Simulation summary

Q: What does SevenNet-0 (machine-learned potential) give for Ta<sub>2</sub>NbSb (Ama2)?
A: The E<sub>f</sub> is -0.15 eV per atom.

Task: estimate the r2SCAN result for Cs<sub>2</sub>MgI<sub>2</sub>Cl<sub>2</sub> (I4/mmm) ([100] axis strained uniaxially by -2.25%) (remark: without LO-TO splitting).
Answer: highest-frequency Γ mode without LO–TO splitting 214 1/cm

Q: What does PBEsol give for ordered Hf<sub>0.5</sub>Ti<sub>0.5</sub>Al<sub>3</sub> (P-6m2)?
A: The lowest optical-branch frequency at the BZ center (negative for an imaginary mode) is 113.9 1/cm, the phonon-limited in-plane resistivity ρ<sub>ab</sub> at 300 K is 27.54 micro-ohm cm, the phonon-induced electrical resistivity in the c direction at 300 K is 19.29 micro-ohm cm, the electron-phonon coupling parameter is 0.429 and the mean free path l<sub>e</sub> of conduction electrons at 300 K is 5.810 nm.

Task: estimate the r2SCAN+D3(BJ) result for zinc blende BeSe.
Answer: average high-frequency dielectric constant 5.591, directionally averaged long-wavelength refractive index 2.365 and birefringence n<sub>∥</sub> − n<sub>⊥</sub> relative to the optic axis 0.000
Measurements on it find an electronic permittivity of 6.1.

Q: What does PBEsol give for Ti4SiC2Sb (P-6m2)?
A: The volume per atom is 13.6 A^3/atom.

Q: What does r2SCAN+SOC give for TaIr<sub>2</sub>Au (Immm)?
A: The density of states within about 0.4 eV of the Fermi energy is 0.601 states/eV per atom.

Task: estimate the r2SCAN result for Zr<sub>5</sub>Nb (C2/m).
Answer: volume per atom 22.2 A^3/atom

Q: What does rVV10 give for ordered PtSe<sub>1.75</sub>S<sub>0.25</sub> (P3m1)?
A: The volume per atom is 21.5 A^3/atom.

Task: estimate the WC result for Al<sub>2</sub>BP<sub>2</sub>As (I-4m2).
Answer: calculated direct band gap 0.788 eV

Task: estimate the WC result for YScCO (P6<sub>3</sub>mc).
Answer: E<sub>f</sub> -1.88 eV per atom

Q: What does r2SCAN give for Sc<sub>4</sub>Pt<sub>3</sub> (R-3m)?
A: The volume per atom is 19.5 A^3/atom.

Task: estimate the HSE06 result for Cu2CdGeS4 (I-42m).
Answer: E<sub>f</sub> -0.54 eV per atom

Q: What does PBEsol+DMFT give for ScPd<sub>2</sub>Ga (P6<sub>3</sub>/mmc)?
A: The highest long-lived on-site d-electron moment in the paramagnetic (PM) phase is 0.008 Bohr magnetons, the largest instantaneous d-shell magnetic moment is 0.734 Bohr magnetons and the mass enhancement m*/m is 1.007.

Task: estimate the PBEsol+DMFT result for BaNi<sub>2</sub>Ti<sub>2</sub>O<sub>7</sub> (I4/mmm) (remark: not the ground state).
Answer: highest long-lived on-site d-electron moment in the paramagnetic (PM) phase 1.856 Bohr magnetons and largest instantaneous d-shell magnetic moment 1.898 Bohr magnetons

Q: What does PET-OMat-S (machine-learned potential) give for HfTiPt<sub>2</sub>W<sub>2</sub> (Imm2)?
A: The G<sub>VRH</sub> is 84.26 GPa, the E<sub>VRH</sub> is 222.6 GPa, the ν (Hill average) is 0.321, the longitudinal sound velocity v<sub>l</sub> (polycrystalline) is 4.514 km/s, the transverse elastic wave velocity in the polycrystal is 2.319 km/s and the elastic-constant Debye temperature T<sub>D</sub> is 298.5 K.

Task: estimate the PET-OMat-S+D3(BJ) (machine-learned potential) result for Li<sub>2</sub>HfI<sub>6</sub> (R-3) (remark: without LO-TO splitting).
Answer: highest-frequency Γ mode without LO–TO splitting 256 1/cm